crystal  symmetry  functional  remark  result  experimental value
rubidium graphite  Fddd  LDA  -  lattice parameter along the a axis 4.923 angstrom; unit-cell parameter b 8.527 angstrom; c-axis lattice parameter 21.796 angstrom  a = 4.926, b = 8.532, c = 22.471 Å (X-ray diffraction, on the paper's own axes)
spinel cobalt(II,III) oxide  -  r2SCAN+D3  D3 may have made this false; the highest of several; with HSE06's ε∞  LO(Γ) frequency 717 cm-1  -
perovskite KCoF3  Pm-3m  r2SCAN-L  -  Co spin magnetic moment ms 2.54 μB  ordered moment = 3.33 μB (powder, for Co, neutron diffraction)
D019 Mn3Ge  -  r2SCAN0  -  lattice parameter along the a axis 5.791 angstrom; c-axis lattice parameter 4.579 angstrom  a = 5.36, c = 4.32 Å (hexagonal DO19)
LaOs4Sb12  Im-3  HSE06+D3  -  lattice parameter along the a axis 9.180 angstrom  a = 9.303 Å (filled skutterudite)
cerium nitride  Fm-3m  MACE-MPA-0 (a learned potential that was trained on PBE), at its own relaxed structure and not DFT's  -  atomic volume 16.1 Å^3/atom  volume = 15.73 Å³/atom (diffraction)
orthorhombic copper zinc silicon sulfide  -  optB88-vdW  -  atomic volume 18.4 Å^3/atom  volume = 18.26 Å³/atom (296 K, diffraction)
phosphoric acid  P2_1/c  revTPSS  it relaxed far from the starting structure  atomic volume 12.1 Å^3/atom  volume = 10.02 Å³/atom (diffraction)